C4H12AlF5N10 (Fdd2): calculated and measured properties

Volume. Calculations give 8.62 Å³/atom with r2SCAN+rVV10. Experiment gives 8.75 Å³/atom (293 K, diffraction).